First-principles data

At the MACE-MPA-0 (machine-learned potential) level, hexagonal InFeO₃ (P6₃/mmc, #194) (P = 6 GPa) (remark: not the ground state) shows a volume of 11.9 Å³ per atom. Experimentally, InFeO3 (P63/mmc) at ambient pressure has a volume of 11.67 Å³/atom (296 K, diffraction).

At the DFT (PBEsol) level, rhombohedral ZnPtH₆ (R3̄, #148) shows a lowest optical phonon at the zone centre (negative if imaginary) of -48.70 cm⁻¹.